Calculated properties

| compound | space group | case | experiment | theory | remark | result |
|---|---|---|---|---|---|---|
| CaO6Pb2Ti | F-43m | - | - | revPBE0 | - | calculated minimum vertical band gap 4.340 eV |
| InGaP2 | P3m1 | - | Ga0.5In0.5P (alloy, F-43m): band gap 1.85 eV (direct) | DFT-HSE06 | - | calculated minimum vertical band gap 1.460 eV |
| rhombohedral CdO3Sn | - | - | band gap 3.07 eV (ilmenite) | DD-RSH-CAM | - | calculated minimum vertical band gap 4.103 eV |
| Cd6S2SeTe3 | P3m1 | - | - | DFT-HSE06 | - | calculated minimum vertical band gap 0.865 eV |
| inverse spinel Mg2TiO4 | Imma | +3% biaxial strain in the (001) plane, other dimensions held | - | B3LYP | - | calculated minimum vertical band gap 4.538 eV |
| β-InSe | P63/mmc | - | band gap 1.34 eV (single crystal, 17 K, optical absorption edge) | PBEsol0 | - | calculated minimum vertical band gap 1.659 eV |
| I3InK | R-3 | - | - | DFT-HSE06 | - | calculated minimum vertical band gap 1.605 eV |
| AlGa7Se6Te2 | P3m1 | uniaxial strain ε = -1% along [1-100] | - | DFT (LDA) | - | calculated minimum vertical band gap 0.713 eV |
| Sn2BiAsSe5 | Cmc21 | - | - | DFT-r2SCAN | doubtful: the gap is so narrow that the bands may be crossed or inverted | calculated minimum vertical band gap 0.615 eV |
| CaNa3Te4Y | P-43m | - | - | GW (G₀W₀@PBEsol) | - | calculated minimum vertical band gap 3.787 eV |
| NbO14Sb3Sr4 | Cm | - | - | DFT-HSE06 | - | calculated minimum vertical band gap 2.326 eV |
| CdPb2SnTe4 | R3m | - | - | DFT-HSE06 | - | calculated minimum vertical band gap 0.875 eV |
| Ba3NbO9SrTa | P3m1 | (0001) in-plane biaxial strain of +2% | - | GW (G₀W₀@HSE06) | - | calculated minimum vertical band gap 5.216 eV |
| InSH | Pm | +2% uniaxial strain along [001], other dimensions held | - | HSE06+D3 | - | calculated minimum vertical band gap 2.427 eV; hole eff. mass (directional harmonic avg.) 2.726 mₑ; elastic strain energy 1.614 meV per atom; axial stress under uniaxial loading (tensile positive) 1.249 GPa |
| C8H5FN4 | P-1 | under 3 GPa pressure | - | rVV10 | - | calculated minimum vertical band gap 2.442 eV |
| Hf3ZrS8 | R-3m | - | - | r²SCAN+SOC | - | calculated minimum vertical band gap 1.123 eV |
| C10H14N4O3 | P-1 | under 2 GPa pressure | - | HSE06+D3(BJ) | doubtful: the cell isn't fully relaxed | calculated minimum vertical band gap 3.595 eV; hole eff. mass (directional harmonic avg.) 5.552 mₑ |
| CCl2La2 | P-3m1 | - | - | mBEEF | - | calculated minimum vertical band gap 0.910 eV |
| ClCsI5Nb | P1 | - | - | GW (G₀W₀@r²SCAN) | - | calculated minimum vertical band gap 1.709 eV |
| AgCu3Si2Te8Zn2 | C2 | - | - | DFT-HSE06 | - | calculated minimum vertical band gap 1.023 eV; 50th-percentile optical transition energy 4.450 eV |
| MgCd4Zn3Te8 | P3m1 | - | - | CAM-B3LYP | - | calculated minimum vertical band gap 4.093 eV |
| Pb4ZnSeTe4 | R3m | - | - | DFT-HSE06 | - | calculated minimum vertical band gap 1.620 eV |
| In2S3 | P21/m | - | In2S3 (β, I41/amd): smallest direct gap 2.0 eV (300 K, optical) | DD-r²SCANH | - | calculated minimum vertical band gap 2.498 eV |
| alpha-quartz O2Si | P3221 | - | O2Si (P42/mnm): optical gap 8.75 eV (single crystal, 290 K, optical absorption threshold) | HSE06@PBE | - | calculated minimum vertical band gap 7.969 eV |